Simulation summary

MgHgSe2 (space group R3m), at 4.5 GPa / DFT-PBE / theoretical band gap 0.45 eV
monoclinic Sn<sub>6</sub>In<sub>2</sub>CoAu (space group C2, #5) / DFT-PBE / theoretical band gap 0.00 eV
orthorhombic AlInAg<sub>2</sub>Se<sub>4</sub> (space group Ama2, #40) / DFT-PBEsol / theoretical band gap 0.00 eV
rhombohedral SnPb<sub>4</sub>Se<sub>4</sub>Te (space group R3m, #160) / rVV10 / theoretical band gap 0.21 eV; vs experimental value: SnPb4Se4Te (alloy, Fm-3m): band gap 0.14 eV (300 K, handbook value)
trigonal Ga<sub>6</sub>P<sub>2</sub>As<sub>3</sub>Sb (space group P3m1, #156) / DFT (r2SCAN) / theoretical band gap 0.00 eV
rhombohedral Ti<sub>8</sub>C<sub>5</sub> (space group R-3m, #166), (0001) biaxial strain, ε = -2.25% / DFT (LDA) / theoretical band gap 0.00 eV
tetragonal Co<sub>6</sub>NbMo (space group P4/mmm, #123) / DFT (LDA) / theoretical band gap 0.00 eV
SnGeSi2O8 (space group Cmmm), -0.8% biaxial strain in the (001) plane / RPBE+D3 / theoretical band gap 2.35 eV
Hg2AsBr (space group R3m) / revPBE / theoretical band gap 0.00 eV
trigonal ordered In<sub>0.5</sub>Al<sub>0.5</sub>N (space group P3m1, #156) / GLLB-SC / theoretical band gap 2.05 eV; vs experimental value: In0.5Al0.5N (alloy, wurtzite, P63mc): optical gap 2.56 eV (film, sputtered on sapphire, degenerate n-type 10^20-10^21 cm-3, Burstein-Moss shifted)
trigonal ordered Si<sub>0.5</sub>Ge<sub>0.25</sub>Sn<sub>0.25</sub> (space group P3m1, #156), (10-10) biaxial strain, ε = -1.2% / DFT-PBE / theoretical band gap 0.00 eV
orthorhombic SnBr<sub>2</sub> (space group Pnma, #62), (001) biaxial strain, ε = -1.2% / rev-vdW-DF2 / theoretical band gap 2.36 eV; vs experimental value: unstrained SnBr2 (Pnma): band gap 3.4 eV
cubic AlLaO<sub>3</sub> (space group Pm-3m, #221), at p = 9 GPa / PBE+D4+SOC / theoretical band gap 3.59 eV; vs experimental value: AlLaO3 (perovskite, R-3c) at ambient pressure: band gap 5.6 eV
orthorhombic MoWTa (space group Fmm2, #42) / LAK / theoretical band gap 0.00 eV
orthorhombic SbB<sub>3</sub>N<sub>4</sub> (space group Imm2, #44) / optB88-vdW / theoretical band gap 0.00 eV
trigonal ordered WSe<sub>1.5</sub>Te<sub>0.5</sub> (space group P3m1, #156), P3m1 ordering, 6% unlike pairs / HSE06@PBE / theoretical band gap 1.25 eV